Compound, Symmetry, System, Functional, Remark, Result, observed
GeC(11-20) slab, No. 187, slab thickness = 8.0 Å, HISS, -, work function φ 5.20 eV, -
Sr2Pt2Pd2P3, I-4m2, "(100) surface, 6.3 Å film", PET-MAD-S 1.6 (machine-learned potential), -, surface energy 1.21 J m⁻², -
VCoSi, No. 166, "Si_{Co}× (next to 2 Si and 6 V), calculated in a cell of 24 atoms", hybrid DFT (HSE06), -, theoretical gap between the highest occupied and lowest unoccupied levels 0.000 eV, -
NbWSi2C4, No. 156, "V_{Si}× (site 1 of 2), calculated in a cell of 32 atoms", vdW-DF-C09, -, density of electronic states g(E) within roughly 0.4 eV on either side of the Fermi level 0.418 states/eV per atom, -
Sr2Cu2SiGe3, No. 6, -, DFT (r2SCAN), doubtful: this method may have relaxed the cell to another structure than the given one, ΔH_mix relative to SrCuSi2 (Cmcm) and SrCuGe2 (Cmcm) 4.787 meV per atom, -
WMoS2Se2, -, "As_{S} (next to 2 Mo and 1 W) in a sheet, substitution level 1/12", GFN1-xTB (tight binding), -, theoretical maximum bandgap in the neighbourhood of the Fermi energy 1.504 eV; theoretical gap between the highest occupied and lowest unoccupied levels 0.000 eV, -
Ca2Ag, Pnma, -, DFT (r2SCAN), -, density of electronic states g(E) within roughly 0.4 eV on either side of the Fermi level 0.764 states/eV per atom, -
VPt3S4Se4, No. 6, "isolated sheet, number of layers: 2", r²SCAN+D3(BJ), doubtful, ionization energy 5.64 eV, -
half-Heusler LiMgN, -, -, hybrid DFT (HSE06), -, theoretical lowest direct bandgap 3.694 eV, "LiMgN (alloy, Fm-3m): band gap 3.3 eV"
ScZrTi2P2, No. 107, "V_{Ti}×, calculated in a cell of 30 atoms", mBEEF, -, density of electronic states g(E) within roughly 0.4 eV on either side of the Fermi level 0.713 states/eV per atom, -
Pd2Cu, No. 139, -, hybrid DFT (HSE06), doubtful: it includes the strain energy of another functional's geometry, E_f -0.16 eV/atom, -
ZnHfO3, No. 161, -, hybrid DFT (HSE06), -, E_f -2.81 eV/atom, -
TaCoCuAl(110) slab, No. 216, slab thickness = 10.5 Å, DFT-PBEsol, -, surface energy 2.34 J m⁻², -
TiCo2NiSi2, Pmn21, "(100) surface, 3.6 Å film", DFT (LDA), -, EA 4.04 eV, -
Tl4InI5, -, "(010) thin film, roughly 10 angstroms thick", DFT (LDA), -, EA 3.26 eV, -
Y3Cu, No. 123, "Au_{Cu}, 25% Au substitution", DFT-PBEsol, -, density of electronic states g(E) within roughly 0.4 eV on either side of the Fermi level 1.323 states/eV per atom, -